Computed values

| Crystal | Symmetry | Case | Method | Magnetization M [μ_B/atom] | measured |
|---|---|---|---|---|---|
| PbRuO3S | Amm2 | - | DFT-PBEsol | 0.19 | - |
| CoNiCu | P3m1 | - | DFT-PBE | 0.72 | - |
| CoFeMnNi | No. 99 | - | DFT (LDA) | 2.12 | CoFeMnNi (fcc, Fm-3m): saturation moment per atom 0.19 μB (as-cast, not at 0 K) |
| Co$_6$MoTa | No. 123 | +4.5% biaxial strain in the (001) plane | WC | 0.26 | - |
| FeNi | No. 187 | - | SCAN | 1.73 | Fe0.5Ni0.5 (alloy, Fm-3m): saturation moment per atom 1.65 μB (magnetisation) |
| FeLi$_2$O$_3$ | No. 12 | - | LDA+U | 0.67 | - |
| EuPdCdCu | F-43m | - | rSCAN | 1.74 | - |
| Mn2PCl | P4mm | - | TPSS | 0.00 | - |
| Ba$_3$O$_9$TaTi$_2$ | No. 123 | -4.5% uniaxial strain along [100] | revPBE | 0.00 | - |
| CoNiRu$_2$ | No. 156 | on the lattice of Ru2IrNi | DFT (r2SCAN) | 0.67 | - |
| Co3PO7 | R3m | - | DFT (r2SCAN) | 0.00 | - |
| CoCsF$_6$Y | No. 11 | - | DFT (r2SCAN) | 0.33 | - |
| CdCuGeO$_6$Si | No. 146 | - | PBEsol+D3(BJ) | 0.10 | - |
| gamma′-Fe$_3$NNi | - | +0.75% uniaxial strain along [110] | DFT (LDA) | 1.23 | unstrained Fe3NNi (Pm-3m): saturation moment per atom 1.44 μB |
| Fe$_2$MnNi$_9$ | No. 123 | - | WC | 1.20 | - |
| AgNi | No. 123 | - | DFT-PBEsol | 0.14 | - |